First-principles data

Within DFT (PBEsol), AgSn₅ (Fmmm) is found to have an electronic density of states near the Fermi level (within about 0.4 eV) of 0.441 states/eV per atom.
Within hybrid DFT (HSE06), a neutral H interstitial in PtAgCu3 (I4mm) (25-atom cell) (remark: doubtful) is found to have an electronic density of states near the Fermi level (within about 0.4 eV) of 0.264 states/eV per atom.
Within PET-OMAD-S+D3(BJ) (machine-learned potential), Cu4Cd2SnSiS2Se6 (Cm) is found to have a bulk modulus B of 73 GPa.
Co₅Pt₇ (Cm) was studied in DFT (r2SCAN), where its electronic density of states near the Fermi level (within about 0.4 eV) equals 0.748 states/eV per atom, its spin polarization around the Fermi energy equals -43.52 % and its largest atomic spin magnetic moment equals 2.241 μB.
Au₁₂Ag₃Zn (P4/mmm) was studied in BEEF-vdW, where its electronic density of states near the Fermi level (within about 0.4 eV) equals 0.284 states/eV per atom.
Within SOGGA, RbKCdSn (Amm2) is found to have a G_Hill of 7.96 GPa, a polycrystalline Young's modulus (Hill) of 20.22 GPa, a Poisson's ratio from the Hill-averaged bulk and shear moduli of 0.270, a longitudinal acoustic velocity (polycrystalline average) of 2.551 km s⁻¹, a polycrystalline transverse sound velocity of 1.431 km s⁻¹ and a Θ_D (elastic) of 141.0 K.
Within DFT (PBEsol), the (001) face of Au₈Sn (I4/mmm) (6.1 Å film) is found to have an electronic density of states near the Fermi level (within about 0.2 eV) of 0.296 states/eV per atom.
Zr substituting for Sc (site 1 of 3) in Sc2S3 (R-3) (1 in 12) was studied in DFT (LDA) (remark: doubtful), where its total spin magnetic moment of the cell equals 0.006 μB and its largest atomic spin magnetic moment equals 0.001 μB.
The (100) surface of SnPtO4 (Cmmm) (9.8 Å film) was studied in rSCAN (remark: doubtful: it includes the strain energy of another functional's geometry), where its specific surface energy equals 1.8 J/m2.
A neutral nickel-on-rhodium antisite defect (Ni_Rh) in NiRh₂Al₃ (P3̄m1) (36-atom cell, from the pure elements) was studied in DFT (PBEsol), where its defect formation energy equals 0.7 eV.
Within DFT (r2SCAN), a neutral cadmium vacancy defect (v_Cd) in ordered Cd₀.₅Hg₀.₅Se (I4̄2d) (32-atom cell) is found to have a calculated width of the largest electronic gap close to E_F of 0.452 eV and a calculated HOMO-LUMO energy gap ΔE_HL of 0.000 eV.
The (311) face of antifluorite Mg₂Si (17.2 Å film) was studied in DFT (LDA) (remark: doubtful: it includes the strain energy of another functional's geometry), where its specific surface energy equals 1.3 J/m2.
MnZn6Ga6 (C2/m) was studied in DFT (PBEsol), where its volume equals 15 Å³ per atom.
Within DFT (r2SCAN), Sc₂ZrCo₃ (P4/mmm) is found to have a net magnetization of 0.2 μ_B/atom.
In experiments on undoped GaN (P63mc), the band gap is 3.34 eV. Within DD-RSH-CAM, a neutral Ga vacancy in GaN (P42/mnm) (32-atom cell) (remark: doubtful) is found to have a calculated width of the largest electronic gap close to E_F of 1.305 eV.
Within rev-vdW-DF2, substitutional manganese on the tungsten site (Mn_W) (14-fold site) in TaW₇ (Pm3̄) (3.57% Mn) is found to have an electronic density of states near the Fermi level (within about 0.4 eV) of 0.574 states/eV per atom.
Within DFT (r2SCAN), Co₂Pd₃ (R3̄m) is found to have a volume of 14 Å³ per atom.
Within hybrid DFT (HSE06), Sc4ZrTaCo6 (I4/mmm) is found to have a formation energy from the elements of -0.5 eV per atom.
Substitutional aluminum on the silicon site (Al_Si) (site 2 of 5) in Ge₆Si₅C (Pmm2) (1 in 20) was studied in DFT (r2SCAN), where its electronic density of states near the Fermi level (within about 0.4 eV) equals 0.087 states/eV per atom.
A thin film exposing the (0001) face of Li₂NiO₂ (about 10 Å thick, with Na for the outermost Li) was studied in DFT (PBEsol), where its work function φ equals 3.1 eV.
Within DFT (r2SCAN), ordered ScTe₀.₅S₀.₅ (R3m) is found to have a cell length a of 3.815 Å and a lattice parameter c of 20.20 Å.
Within DFT (LDA), substitutional hafnium on the zirconium site (Hf_Zr) in ScZrPd₆ (P4/mmm) (1 in 4) (remark: doubtful) is found to have an electronic density of states near the Fermi level (within about 0.4 eV) of 0.387 states/eV per atom.
Substitutional chromium on the tungsten site (Cr_W) in TiV₄W (F4̄3m) (1 in 4) was studied in WC, where its electronic density of states near the Fermi level (within about 0.4 eV) equals 1.417 states/eV per atom.
Zr₈C₃N₅ (Cm) was studied in BEEF-vdW, where its electronic density of states near the Fermi level (within about 0.4 eV) equals 0.267 states/eV per atom.
Within MS-B86bl, a neutral molybdenum-on-tungsten antisite defect (Mo_W) (next to 4 Mo and 4 W) in ordered W₀.₇₅Mo₀.₂₅ (Fm3̄m) (32-atom cell) (remark: doubtful) is found to have an electronic density of states near the Fermi level (within about 0.4 eV) of 0.558 states/eV per atom.
Within DFT (r2SCAN), a thin film exposing the (112̄0) face of Ti₂GaN (about 9 Å thick (on the ordered crystal's own axes)) is found to have an electronic density of states near the Fermi level (within about 0.2 eV) of 0.565 states/eV per atom.
V₃Se (Pm3̄n) was studied in AM05, where its formation energy from the elements equals -0.3 eV per atom.
Within DFT (r2SCAN), Ba₂Cu₂HfS₅ (C2/m) is found to have a calculated VBM–CBM gap of 0.4 eV.
CaCu2Au2Al8 (C2/m) was studied in DFT (LDA), where its electronic density of states near the Fermi level (within about 0.4 eV) equals 0.243 states/eV per atom.
Within DFT (PBEsol), Ti₆Co₅Cu (Immm) is found to have a formation energy from the elements of -0.3 eV per atom.
A neutral aluminum vacancy defect (v_Al) (8-fold site) in Ti₂CoCuAl₄ (R3̄m) (32-atom cell) was studied in hybrid DFT (HSE06), where its electronic density of states near the Fermi level (within about 0.4 eV) equals 0.287 states/eV per atom, its spin polarization around the Fermi energy equals 23.29 %, its total spin magnetic moment of the cell equals 10.33 μB and its largest atomic spin magnetic moment equals 1.785 μB.
Within rVV10, a neutral uranium vacancy defect (v_U) in UPdIn (P31m) (27-atom cell, from the pure elements) (remark: doubtful: it includes the strain energy of another functional's geometry) is found to have a defect formation energy of 1.2 eV.